DFT results

1. antimonselite (diantimony triselenide): rev-vdW-DF2 mean atomic volume 27.4 Å³ per atom [measured: volume = 27.09 Å³/atom (diffraction)]
2. PbSe, (110) film, about 15 Å thick, with Sn for the outermost Pb: PBE (remark: doubtful: the gap is so narrow that the bands may be crossed or inverted) theoretical lowest direct bandgap 0.035 eV
3. zinc-blende gallium mononitride(110) slab, slab thickness = 6.4 Å: r2SCAN IP 6.07 eV [measured: GaN (P63mc): ionisation energy = 7.5 eV (p-type; sum of electron affinity and band gap)]
4. rhombohedral lanthanum orthochromite, Ga_Cr, on 1 of 8 sublattice sites: PBEsol substitution energy 0.54 eV
5. ZB indium monoarsenide: PBE (remark: doubtful: the k-mesh, or the interpolation on it, may be too coarse) polycrystalline longitudinal sound velocity 3.726 km/s, polycrystalline transverse sound velocity 1.883 km/s, Debye temperature (elastic) 203.1 K [measured: longitudinal speed of sound = 4.35 km/s, transverse speed of sound = 2.35 km/s, Debye temperature = 247 K (zinc blende)]
6. CuBiOTe(100) slab (space group P4/nmm), slab thickness = 6.1 Å: PBE surface energy per unit area 0.35 J m⁻²
7. TaW3S6Te2 (space group P3m1), neutral Te_S (site 3 of 6), 36-site supercell: PBE+D3(BJ) DOS near EF (about ±0.4 eV) 0.236 states/eV per atom
8. fcc metallic silver(001) slab, slab thickness = 16.2 Å: SCC-DFTB (tight binding) DOS near EF (about ±0.2 eV) 0.332 states/eV per atom
9. Ti4MoAl3 (space group Cm), Nb_Ti (next to 6 Al and 8 Ti), -3% biaxial strain in the (100) plane (indexed on the ordered cell), 12.5% Nb doping: PBEsol DOS near EF (about ±0.4 eV) 0.888 states/eV per atom
10. InGa3Se3S (space group P3m1): PBE+D3(BJ) unit cell dimension a 3.784 angstrom, unit-cell parameter c 16.05 angstrom
11. TiWAl3Sn (space group Fdd2): PBEsol+SOC (remark: doubtful: it includes the strain energy of another functional's geometry) enthalpy of formation 0.05 eV per atom
12. B1 cadmium monoxide: PBE+D3(BJ) K0 133 GPa [measured: bulk modulus = 140 GPa]
13. LaTiAl4 (space group P6/mmm), (11-20) surface, 6.7 Å film: PBEsol workfunction 3.95 eV
14. dipotassium monosulfide(111) slab (space group Fm-3m), slab thickness = 4.2 Å: HSE06@PBE theoretical lowest direct bandgap 3.010 eV
15. 4H-zinc monosulfide (space group P6_3mc), neutral Va_Zn (site 2 of 2), 32-site supercell: PBEsol (remark: doubtful: the moment doesn't fit the electron count, so bands are partly filled on this k-mesh) total spin magnetic moment of the cell 0.651 μB, maximum site-projected spin moment 0.071 μB
16. In2AlGaO6 (space group Cm): MACE-MPA-0+D3(BJ) (machine-learned potential) K0 138 GPa